Ga2PAs (Cm, no. 8); AM05; computed Eg^dir: 1.060 eV [experiment: GaP0.5As0.5 (alloy, F-43m): smallest direct gap 2.04 eV (polycrystal, 1e+17 carriers per cm³, 300 K, electroreflectance)]
Zr6CN5 (P2/m, no. 10), +3.6% uniaxial strain along [100]; SCAN; density of states within about 0.4 eV of the Fermi energy: 0.293 states/eV per atom
Zr2MgN3Br (P4/mmm, no. 123); r2SCAN meta-GGA; mean atomic volume: 14.4 Å^3/atom
Ta2O5 (tantalum pentoxide) (Pbam, no. 55), +2.4% biaxial strain in the (010) plane, other dimensions held; GGA-PBE (remark: doubtful); electron effective mass m*: 0.99 m₀
GeTi2O6 (C222); MACE-MPA-0+D3(BJ) (machine-learned potential) (remark: without LO-TO splitting); highest phonon wavenumber at q = 0 (without LO–TO splitting): 936 cm⁻¹
CrTaC2 (P-6m2, no. 187), at 20 GPa; CHGNet 0.3.0 (machine-learned potential); mean atomic volume: 10.8 Å^3/atom
2H-tin disulfide (P-3m1, no. 164); r²SCAN+D3(BJ); mean atomic volume: 22.9 Å^3/atom
CuO (cupric oxide) (P42/mmc, no. 131), -0.75% uniaxial strain along [001]; GGA-PBE; mean atomic volume: 11.2 Å^3/atom [experiment: unstrained CuO (C2/c): volume 9.85 Å³/atom (diffraction)]
cubic Laves phase Cu2Mg; SevenNet-0 (machine-learned potential); mean atomic volume: 14.4 Å^3/atom [experiment: volume 14.42 Å³/atom (diffraction)]
Pd2LaSi2 (I4/mmm, no. 139); PET-OMAD-S (machine-learned potential) (remark: without LO-TO splitting); highest phonon wavenumber at q = 0 (without LO–TO splitting): 359 cm⁻¹
SnSiN2O (Cc, no. 9); GGA-PBEsol (remark: without LO-TO splitting); highest phonon wavenumber at q = 0 (without LO–TO splitting): 948 cm⁻¹
Hf5GaSn3 (P63/mcm), -1.5% uniaxial strain along [1-100]; GGA-PBEsol; cell length a: 8.452 Å; unit-cell edge length c: 5.771 Å; ρ: 12.14 g/cm3; mean distance to the closest neighbouring atom: 2.805 Å; smallest first-neighbour distance of tin: 2.897 Å; longest center-to-vertex distance in the Sn coordination polyhedron: 3.630 Å [experiment: unstrained Hf5GaSn3 (P63/mcm): a = 8.556, c = 5.786 Å (single crystal, single-crystal X-ray diffraction)]